Formula	Space group	Method	Atomic volume [Å³/atom]	observed
BeSi2CN2	Cm	HSE06	9	-
niobium pentoxide	Pba2, #32	r2SCAN	12	Nb2O5 (C2/c): volume = 11.91 Å³/atom (diffraction)
AgCuGaBS₄	I4̄, #82	r²SCAN+rVV10	17	-
YAlC	Cmcm, #63	r2SCAN	16	-
CaNb₃O₆	P6₃22, #182	r2SCAN	13	-
zinc blende lithium fluoride	-	r2SCAN	10	LiF (Fm-3m): volume = 8.17 Å³/atom (diffraction)
AcMo₆S₈	R3̄, #148	r2SCAN	19	-
Hf2Ta5Ge2C6	R-3m	r²SCAN+rVV10	13	-